Computed values

| Formula | Symmetry | Case | Method | Volume [Å³/atom] | experimental value |
|---|---|---|---|---|---|
| Sr8N4Se | F-43m | - | r2SCAN | 28 | - |
| dimagnesium silicate (Mg<sub>2</sub>SiO<sub>4</sub>) | #227 | - | LDA | 9 | volume 9.36 Å³/atom (diffraction) |
| BaCaSr2Au8 | C2/m | - | PET-OMat-S (machine-learned potential) | 26 | - |
| Sr₂OIBr | Ima2 | +0.75% biaxial strain in the (100) plane | MACE-MPA-0 (machine-learned potential) | 31 | - |
| LaHfCu<sub>2</sub> | #123 | - | PBEsol | 19 | - |
| In<sub>2</sub>NAs | #156 | -1.5% biaxial strain in the (10-10) plane | r2SCAN | 21 | - |
| K2NaOBr | P4/mmm | - | LDA | 23 | - |
| MgCd<sub>3</sub>S<sub>2</sub>Se<sub>2</sub> | #160 | +2% biaxial strain in the (0001) plane | PBEsol | 21 | - |